crystal & space group & case & functional & remark & result & experiment \\
\hline
monoclinic ordered ZnGe$_{0.5}$Si$_{0.5}$N$_2$ & Pc & - & PET-OMat-S (machine-learned potential) & - & isotropic shear modulus μ (Hill approximation) 104.5 GPa; E$_{VRH}$ 261.8 GPa & - \\
TiAu2 & I4/mmm & (100) surface, 8.5 Å film & PBEsol & - & electronic density of states near the Fermi level (within about 0.2 eV) 0.862 states/eV per atom; spin polarization near the Fermi level 35.39 %; largest single-site spin moment (m$_{max}$) 0.928 μB & - \\
rhombohedral TiCrC$_2$ & R$\bar{3}$m & - & PBE & doubtful & electronic density of states near the Fermi level (within about 0.2 eV) 0.503 states/eV per atom; ⟨v$_F$⟩ 2.772 10⁵ m/s & - \\
rhombohedral ferric sulfide & R$\bar{3}$c & neutral vacant Fe site, 30-atom cell, Fe-rich growth conditions & PBE & doubtful & ΔE$_f$ 1.97 eV & - \\
(110)-oriented tetragonal RhCoAl$_2$ surface & P4/mmm & 4.2 Å thin film & MACE-MPA-0 (machine-learned potential) & - & γ$_{surf}$ 2.01 J/m² & - \\
(11$\bar{2}$0)-oriented hexagonal NbVN$_2$ surface & P$\bar{6}$m2 & 5.7 Å thin film & PBEsol & - & γ$_{surf}$ 2.77 J/m² & - \\
γ-copper iodide & - & S substitutional on I, substituted fraction x = 1/16 & PBEsol+D3(BJ) & - & computed max. energy gap near E$_F$ 0.866 eV; computed E$_{LUMO}$ − E$_{HOMO}$ 0.000 eV & undoped CuI (zincblende, F-43m): band gap = 3.1 eV \\
orthorhombic AgCuAl & Imm2 & neutral vacant Al site, 27-site supercell, all Δμ = 0 relative to the elemental phases & PET-OMat-S (machine-learned potential) & doubtful & ΔE$_f$ 0.96 eV & - \\
trigonal HfZrVN$_3$ & P3m1 & - & BLYP & doubtful & electronic density of states near the Fermi level (within about 0.2 eV) 0.520 states/eV per atom & - \\
rhombohedral SiC$_3$ & R3m & N substitutional on C (next to 3 C and 1 Si), -0.75% equibiaxial strain in (0001) ∥ cubic {111}, replacing 1 in every 21 & PBEsol & - & computed max. energy gap near E$_F$ 0.364 eV; computed E$_{LUMO}$ − E$_{HOMO}$ 0.000 eV & - \\
alpha-quartz SiO2 & P3221 & B substituting for Si, 1 in 9 & PET-OMat-S (machine-learned potential) & - & energy of substitution 4.05 eV & - \\
tetragonal barium tetrafluorostannate & P4/nmm & - & PBEsol+D3 & - & average electron effective mass 0.61 m_e & - \\
trigonal PbGeCSi & P3m1 & - & PBEsol & - & electronic density of states near the Fermi level (within about 0.2 eV) 0.133 states/eV per atom & - \\
orthorhombic CdZnSnO$_4$ & Imma & neutral vacant Zn site, supercell of 28 atoms & PBEsol & - & avg. 1NN radial relaxation around the defect (+ outward, − inward) 0.138 Å; maximum displacement of a host atom from its unrelaxed position 0.151 Å & - \\
(11$\bar{2}$0)-oriented hexagonal Fe$_2$AsI surface & P$\bar{6}$m2 & 5.6 Å thin film & PBEsol & doubtful & electronic density of states near the Fermi level (within about 0.2 eV) 0.662 states/eV per atom; spin polarization near the Fermi level -46.15 % & - \\
monoclinic ordered GaTe$_{0.5}$Se$_{0.5}$ & Cm & 2D slab, N = 2 layers & r2SCAN+D3(BJ) & - & computed bandgap energy 1.79 eV & GaTe0.5Se0.5 (alloy, monoclinic, C2/m): band gap = 1.8 eV (nanostructure, photoluminescence) \\
(110)-oriented tetragonal NiCuAl$_2$ surface & P4/mmm & 10.2 Å thin film & PBEsol & - & electronic density of states near the Fermi level (within about 0.2 eV) 0.353 states/eV per atom & - \\
(100)-oriented tetragonal SrSnP surface & P4/nmm & 8.6 Å thin film & MACE-MPA-0 (machine-learned potential) & - & γ$_{surf}$ 0.64 J/m² & - \\
tetragonal ordered Si$_{1.5}$Ge$_{0.5}$C & I$\bar{4}$m2 & - & PET-MAD-S 1.6 (machine-learned potential) & without LO-TO splitting & highest-frequency Γ mode without LO–TO splitting 768 cm^-1 & - \\
4H-zinc sulphide & - & - & PBE & - & cell volume per atom 20.2 Å³/atom & volume = 19.81 Å³/atom (4-layer polytype, diffraction) \\
tetragonal ordered HgS$_{0.8}$Se$_{0.2}$ & I$\bar{4}$m2 & - & MACE-MPA-0+D3(BJ) (machine-learned potential) & - & cell volume per atom 26.8 Å³/atom & - \\
Ti2HfCN2 & Immm & (001) surface, 13.9 Å film & PBEsol & - & electronic density of states near the Fermi level (within about 0.2 eV) 0.401 states/eV per atom & - \\
orthorhombic disilicon dinitride oxide & Cmc2$_1$ & neutral H at an interstitial site, supercell of 40 atoms & PBEsol & - & maximum displacement of a host atom from its unrelaxed position 0.067 Å & - \\
(10$\bar{1}$0)-oriented hexagonal cadmium sulphide surface & P6$_3$/mmc & 13.2 Å thin film & HSE06@PBE & - & computed bandgap energy 1.27 eV & bulk CdS (wurtzite, P63mc): band gap = 2.45 eV (direct) \\
(001)-oriented monoclinic Sc$_2$AlN$_3$ surface & C2/m & 11.8 Å thin film & r2SCAN & - & mean NN distance 2.073 Å; slab thickness between the outermost nuclei 10.49 Å; smallest interatomic separation 2.012 Å & - \\
(11$\bar{2}$0)-oriented wurtzite aluminium phosphide surface & P6$_3$mc & 9.7 Å thin film & PBEsol+D3(BJ) & - & ionization potential 5.61 eV & - \\
(110)-oriented tetragonal ordered Ta$_{0.5}$Nb$_{0.5}$C surface & P4/mmm & 8.9 Å thin film & r2SCAN+rVV10 & doubtful: it includes the strain energy of another functional's geometry & γ$_{surf}$ 1.85 J/m² & - \\
(010)-oriented monoclinic Zr$_2$CN surface & C2/m & 6.6 Å thin film & PBE & - & electronic density of states near the Fermi level (within about 0.2 eV) 0.536 states/eV per atom & - \\
AgLi & R-3m & - & LDA & - & cell volume per atom 14.2 Å³/atom & AgLi (Pm-3m): volume = 15.90 Å³/atom (diffraction) \\
monoclinic Ta$_3$Se$_4$ & C2/m & - & PBE & - & ρ 10.22 g/cc; mean NN distance 2.611 Å; cell length a 14.20 Å; lattice parameter b 3.369 Å; c-axis length 6.390 Å; interaxial angle β in the conventional cell 114.1 degrees & - \\
Al12Ag3Au & Im-3m & - & EAM (force field) & doubtful: the cell and its end members may not have kept one structure & E$_{mix}$ (ref. Al$_3$Ag and Al$_3$Au, both Pm$\bar{3}$m) -2.000 meV/atom & - \\
(10$\bar{1}$0)-oriented rhombohedral CdZrN$_2$ surface & R$\bar{3}$m & 3.8 Å thin film & HSE06@PBE & - & computed direct band gap 1.282 eV & - \\